antifluorite sodium telluride, +2.4% uniaxial strain along [111] by GW (G₀W₀@PBE) -> calculated E_g (direct) 3.281 eV
GeIn₃SbSe₇ [P3m1, No. 156], on the lattice of GeBi3SbSe7 by HSEsol -> calculated E_g (direct) 0.998 eV
MgZnO₂ [Pmm2, No. 25] by PBEsol+U -> calculated E_g (direct) 1.948 eV; vs observed: MgZnO2 (alloy, P63mc): band gap = 4.5 eV (film)
CdZn3S2Se2 [P3m1], -2.4% biaxial strain in the (0001) plane by HSE06@PBE -> calculated E_g (direct) 1.472 eV